Computed values

Crystal; Symmetry; System; Theory; Result; measured
Al5Fe; No. 189; -; PBEsol; net magnetization 0.03 μB per atom; -
CuHg2AlTe4; Pmn21; -; evGW@r²SCAN; "lowest photon energy hν with α ≥ 10 μm⁻¹ 1.961 eV; reflectivity at 589 nm 37.73 %; RI at 589 nm 3.995; extinction coefficient at 589 nm 0.843; RI at 193 nm 1.592; extinction coefficient at 193 nm 2.087"; -
InLaS2; No. 166; -3% (0001) biaxial strain; evGW0@r²SCAN; calculated min. direct gap 2.895 eV; -
CsLi2I3; P-4m2; -; MN12-SX; calculated min. direct gap 4.626 eV; -
Ge5STe4; R-3m; -; PBEsol; "lowest photon energy hν with α ≥ 10 μm⁻¹ 0.608 eV; reflectivity at 589 nm 79.65 %; RI at 589 nm 3.320; extinction coefficient at 589 nm 6.827; RI at 193 nm 1.587; extinction coefficient at 193 nm 2.168"; -
Sc2FeZn4Ge2; I4/mmm; spins alternating (110) planes; PBEsol; "D(E) averaged from about 0.4 eV below to about 0.4 eV above EF 0.544 states/eV per atom; largest on-site spin moment 1.934 μB"; -
Ni5Mo; No. 189; -; MACE-MPA-0 (machine-learned potential); E_f -0.05 eV per atom; -
YCaB2Se6; No. 148; -; SevenNet-0 (machine-learned potential); lowest zone-center optical phonon frequency (negative if imaginary) -32.07 1/cm; -
GaYN2; No. 156; -; PBEsol; bulk elastic modulus 133 GPa; -
AuFe2Zr3; No. 123; -; PBEsol; "D(E) averaged from about 0.2 eV below to about 0.2 eV above EF 0.826 states/eV per atom; modulus of rigidity (Hill average) 47.94 GPa; E_VRH 130.7 GPa; C11 245.6 GPa; C12 89.11 GPa; C13 131.7 GPa"; -
C2H8ClN5O; No. 2; -; HSE06+D3(BJ); average volume per atom 9.7 Å³/atom; volume = 9.67 Å³/atom (120 K, diffraction)
AlCu2Sc2; No. 71; -; PBEsol; bulk elastic modulus 98 GPa; -
NpS2; P4/nmm; -; PBEsol; net magnetization 1.19 μB per atom; -
In3AgHf4; No. 139; -; r2SCAN; D(E) averaged from about 0.2 eV below to about 0.2 eV above EF 0.683 states/eV per atom; -
Ru3Co5; Pmm2; -; PBEsol; "ρ 10.91 g/cm³; avg. NN distance rNN 2.468 angstrom; a 2.563 angstrom; b 8.087 angstrom; c lattice constant 4.389 angstrom; average distance from the Ru site to its 12 nearest neighbors 2.534 angstrom"; -
Pb2ZnRh4Fe; No. 123; -; PBEsol; net magnetization 0.49 μB per atom; -